Simulation summary

Calculations on GaSiTe [R-3m, no. 166] (start: r²SCAN) with GW (G0W0@r2SCAN) yield a computed band gap of 1.46 eV.
Calculations on CaCdO2 [Pnma, no. 62] (spin-unpolarized) with DFT-r2SCAN yield a computed band gap of 2.05 eV. When Cd0.5Ca0.5O (alloy, Fm-3m) is measured, the optical gap is 2.83 eV.
Calculations on Rb3NaW2O8 [P-3m1] with G0W0 with spin-orbit coupling yield a computed band gap of 7.71 eV.
Calculations on Ag2MgSiSeS3 [Cm, no. 8] with evGW0 yield a computed band gap of 2.85 eV.
With DFT-HSE06, we obtain for BiAlO3 [R3m, no. 160] a computed band gap of 4.01 eV.
With DFT-HSE06, we obtain for CsMgCl3 [P6_3/mmc, no. 194] a computed band gap of 6.80 eV. Measurements on it find a band gap of 8.5 eV.
Calculations on CrTa11N12 [C2] with DFT-r2SCAN yield a computed band gap of 0.00 eV.
Calculations on Ca2PbO4 [Pbam, no. 55] (start: r²SCAN) with GW (G0W0@r2SCAN) yield a computed band gap of 3.12 eV. As measured, it has an optical gap of 2.94 eV (from a Tauc plot, at an unstated temperature, by diffuse reflectance, on a powder).
With HSEsol, we obtain for Mg8Hg8Cd15ZnSe32 [P-4, no. 81] a computed band gap of 1.54 eV.
With G0W0 with spin-orbit coupling, we obtain for InGeS3 [P-31m, no. 162] a computed band gap of 2.16 eV.
With HSE06+D3, we obtain for Ba12Ga3O5 [Ia-3d, no. 230] a computed band gap of 0.00 eV.
Calculations on Na2PdS2 [Cmc21] with HSE06+D3 yield a computed band gap of 2.08 eV.
With DFT-HSE06, we obtain for RbInTe2 [I4/mcm, no. 140] a computed band gap of 1.89 eV.
Calculations on Sr24Hf5MoO36 [P-3, no. 147] with r2SCAN0 yield a computed band gap of 3.08 eV.
With DFT-HSE06, we obtain for SrTe2 [I4/mcm] a computed band gap of 0.89 eV.
Calculations on CdC5N4H5Cl3 [P21/c] with DFT-HSE06 yield a computed band gap of 3.23 eV.